Compound & Theory & Bulk modulus [GPa] & measured \\
\hline
pyrite-type CuS$_{2}$ & PET-OMAD-S (machine-learned potential) & 92 & bulk modulus = 99 GPa (powder, synchrotron X-ray diffraction in a diamond anvil cell to 29.6 GPa) \\